Computed values

Compound & Space group & Case & Functional & Cell volume per atom [A^3/atom] & experimental value \\
\hline
Sr2TaNO3 & Immm, No. 71 & at a pressure of 4 GPa & DFT-HSE06 & 14.3 & - \\
GaS & R-3m & -2% biaxial strain in the (10-10) plane & r2SCAN+D3(BJ) & 20.8 & unstrained GaS (P63/mmc): volume = 21.57 Å³/atom (diffraction) \\
NbMo6 & Fmmm, No. 69 & - & HSEsol & 15.4 & - \\
RuAuNi4Si6 & Pmm2, No. 25 & - & optB88-vdW & 13.0 & - \\
SnCl2F & I4/mmm, No. 139 & at a pressure of 4 GPa & DFT-HSE06 & 27.4 & - \\
Ruddlesden-Popper Ba2ZrO4 & I4/mmm, No. 139 & - & DFT-r2SCAN & 16.9 & volume = 17.16 Å³/atom (diffraction) \\
β-TaNO & P21/c, No. 14 & - & DFT-PBEsol & 10.6 & volume = 10.76 Å³/atom (diffraction) \\
Cr5B3 & I4/mcm & -0.75% biaxial strain in the (001) plane & DFT-HSE06 & 8.7 & unstrained Cr5B3 (I4/mcm): volume = 9.91 Å³/atom (diffraction) \\
ordered ZrS1.5Se0.5 & Fmm2, No. 42 & at a pressure of 12 GPa & r2SCAN+D3(BJ) & 17.0 & - \\
ZnPbF6 & P-3, No. 147 & - & DFT-PBEsol & 12.3 & ZnPbF6 (R-3): volume = 13.86 Å³/atom (diffraction) \\
Lu2C2N4O & C2/c, No. 15 & -0.5% biaxial strain parallel to (001) & PET-OMAD-S (machine-learned potential) & 11.1 & - \\
TiAu2 & I4/mmm, No. 139 & - & DFT-r2SCAN & 17.0 & volume = 16.74 Å³/atom (diffraction) \\
Zr6C & P-31m, No. 162 & - & DFT-PBEsol & 20.4 & - \\
Sn3PbO8 & Pm & -2% biaxial strain in the (001) plane & DFT-r2SCAN & 12.2 & - \\
HfSi3C4 & Amm2, No. 38 & Imm2 ordered phase, 42% dissimilar pairs & DFT (LDA) & 11.4 & - \\
L12 FePd3 & Pm-3m, No. 221 & at a pressure of 5 GPa & r2SCAN-L & 14.2 & - \\
NiAs-type BaO & P63/mmc, No. 194 & -0.8% biaxial strain parallel to (11-20) & r2SCAN+rVV10 & 20.1 & - \\
PoBiBr & P3m1, No. 156 & +1% uniaxial strain parallel to [11-20] & rev-vdW-DF2 & 35.9 & - \\
BaSr3Au4Sn4 & C2/m, No. 12 & - & DFT-r2SCAN & 28.7 & - \\
ZrNbMnFe & F-43m, No. 216 & - & DFT-r2SCAN & 14.9 & - \\
Pb3In2O6 & I4/mmm, No. 139 & - & TM & 16.1 & - \\
Mn4CuPdNi2 & Cmmm, No. 65 & at a pressure of 10 GPa & DFT-PBEsol & 10.8 & - \\
Hf4Pt4InGaSb2 & I-4, No. 82 & - & DFT-r2SCAN & 20.8 & - \\
PbZn2O3 & Immm, No. 71 & - & DFT-PBEsol & 12.5 & - \\